Computed values

Crystal  Symmetry  System  Functional  Remark  Highest phonon wavenumber at q = 0 (without LO–TO splitting) [1/cm]  lab value
NaCl-type gallium mononitride  -  +1.5% isotropic strain within the (110) plane  r²SCAN  without LO-TO splitting  240  unstrained GaN (F-43m): highest zone-centre phonon 552 cm⁻¹
zinc-blende beryllium monoxide  -  under 2 GPa  PBEsol  without LO-TO splitting  735  BeO (bromellite, P63mc) at ambient pressure: highest zone-centre phonon 1097 cm⁻¹ (Raman)
rhombohedral Sr2SbBr  R-3m  -  PET-OMAD-S (machine-learned potential)  without LO-TO splitting  136  -
orthorhombic V2W2CN3  Pmm2  -  PBEsol  without LO-TO splitting  671  -
CaSnAs2O8  C2/m  on the lattice of CaSnP2O8  HSE06  without LO-TO splitting  990  -
orthorhombic Li2H4O2BrI  Pmm2  uniaxial strain ε = +1% along [001]  r²SCAN  without LO-TO splitting  3608  -
orthorhombic Mg3Hf2ZrPd6  Immm  -  PBEsol  without LO-TO splitting  274  -
monoclinic Li5VO5  C2/m  -  PBEsol  without LO-TO splitting  691  -